## KAuCl₂ (space group C2/m)
DSH results
calculated E_g: 7.6 eV

## TiV₃Rh₂Pt₂ (space group Fmmm)
DFT (PBEsol) results
compression modulus: 251 GPa

## FeCoNi₂ (space group P4/mmm)
MEAM (force field) results
compression modulus: 199 GPa

## ZrPdIn₂ (space group P4/mmm)
rev-vdW-DF2 results
remark: without LO-TO splitting
top zone-centre optical mode: 176 cm-1

## Sr₂Pd₂Ag (space group Immm), +2.25% shear strain between [010] and [100]
r2SCAN meta-GGA results
remark: without LO-TO splitting
top zone-centre optical mode: 158 cm-1

## Sn₂ZnSSe₂ (space group P3m1)
r2SCAN meta-GGA results
calculated minimum direct energy gap: 0.662 eV

## CsNdO₂ (space group R3̄m), at 4 GPa
r2SCAN meta-GGA results
maximum site-projected spin moment: 2.906 Bohr magnetons

## CaCu₂SiS₄ (space group I4̄2m), +1.6% uniaxial strain along [100]
DFT-LDA results
minimum optical phonon frequency ω_min at the Γ point (imaginary modes negative): 54.20 cm-1

## AgSn (space group Pmma), on the lattice of AgAl
HSE06 hybrid DFT results
electronic density of states near the Fermi level (within about 0.2 eV): 0.318 states/eV per atom
average Fermi velocity: 10.49 10⁵ m/s

## Ti3MoIn2 (space group P4/mmm)
DFT (PBEsol) results
E_f: -0.3 eV atom⁻¹

## Bi4Se3O4 (space group Amm2), -1.2% biaxial strain in the (010) plane
DFT (PBEsol) results
cell volume per atom: 19 Å³ per atom

## VIr3 (space group Pm-3m), -1.5% uniaxial strain along [001]
HSE06 hybrid DFT results
calculated E_g: 0.0 eV

## MoIrPt8 (space group P4/m)
MACE-MPA-0 (machine-learned potential) results
compression modulus: 275 GPa

## CsRbSn₂O₃ (space group R3̄m), at 6 GPa
r2SCAN meta-GGA results
lattice constant a: 5.918 Å
unit-cell parameter c: 14.73 Å
mass density: 5.619 g/cm^3
average nearest-neighbor distance: 2.297 Å
shortest Cs–neighbor distance in the first coordination shell: 2.991 Å
d_max from Cs to its first coordination shell: 2.991 Å

## LaNiGe₃ (space group I4mm)
r2SCAN meta-GGA results
calculated E_g: 0.0 eV

## ordered Sc₀.₇₅Al₀.₂₅N (space group Cmmm), -1% biaxial strain in the (001) plane
r2SCAN meta-GGA results
strain energy E_s: 3.667 meV per atom
avg. in-plane stress (+ = tension): -5.193 GPa

## ZrGa₂Al (space group P4/mmm)
PET-MAD-S 1.6 (machine-learned potential) results
compression modulus: 78 GPa

## Ga3AlAsSb3 (space group P3m1)
DFT (PBEsol) results
calculated E_g: 0.0 eV

## ordered HgS₀.₅Se₀.₂₅Te₀.₂₅ (space group I4̄2m)
DFT (PBEsol) results
cell volume per atom: 28 Å³ per atom

## geversite (PtSb₂), -2.25% biaxial strain in the (001) plane
DFT-LDA results
cell volume per atom: 22 Å³ per atom
experimental value: unstrained PtSb2 (Pa-3): volume 22.28 Å³/atom (diffraction)

## hexagonal diamond Si (space group P63/mmc), +1.5% biaxial strain in the (0001) plane
SCC-DFTB (tight binding) results
remark: without LO-TO splitting
top zone-centre optical mode: 501 cm-1
experimental value: unstrained Si (4-layer polytype, P63/mmc): highest zone-centre phonon 516 cm⁻¹ (powder, Raman at room temperature)

## PN₂F₅ (space group P1)
HSE06+D3(BJ) results
calculated E_g: 10.4 eV

## AuInSn (space group R-3m)
DFT (PBEsol) results
lattice constant a: 4.670 Å
unit-cell parameter c: 22.88 Å
mass density: 9.927 g/cm^3
average nearest-neighbor distance: 2.832 Å

## LuGaCO (space group R3̄m)
HSE06 hybrid DFT results
E_f: -1.5 eV atom⁻¹

## 2H-CuAlO2 (space group P63/mmc), at 8 GPa
r2SCAN meta-GGA results
cell volume per atom: 10 Å³ per atom
experimental value: CuAlO2 (P63/mmc) at ambient pressure: volume 9.99 Å³/atom (diffraction)

## ordered PbZnSe₁.₅Te₀.₅ (space group Pm)
DFT (PBEsol) results
compression modulus: 44 GPa

## FrRuCl₆ (space group R3̄)
PBEsol+SOC results
remark: not the ground state
maximum site-projected spin moment: 1.800 Bohr magnetons
maximum on-site orbital magnetic moment (absolute value): 0.010 Bohr magnetons

## LiLu₂RuO₆ (space group P2₁/c), -2.4% uniaxial strain along [010], other dimensions held
PET-OMat-S (machine-learned potential) results
strain energy E_s: 5.630 meV per atom
axial stress under uniaxial loading (tensile positive): -6.792 GPa

## ordered ScSi₀.₅Ge₀.₅ (space group Pm)
rSCAN results
electronic density of states near the Fermi level (within about 0.4 eV): 0.484 states/eV per atom

## ordered Mg₀.₅Cd₀.₂₅Zn₀.₂₅O (space group P4̄m2), +3% biaxial strain in the (001) plane
DFT-LDA results
calculated minimum direct energy gap: 1.492 eV

## ordered Ga₀.₅Al₀.₅As₀.₇₅Sb₀.₂₅ (space group C2), -3% biaxial strain in the (001) plane
HSE06 hybrid DFT results
d_max from Sb to its first coordination shell: 2.610 Å
strain perpendicular to the (001) plane: 2.249 %

## Hf₂SnS₂Se₄ (space group P3m1), +3% biaxial strain in the (0001) plane, other dimensions held
HISS results
calculated minimum direct energy gap: 2.415 eV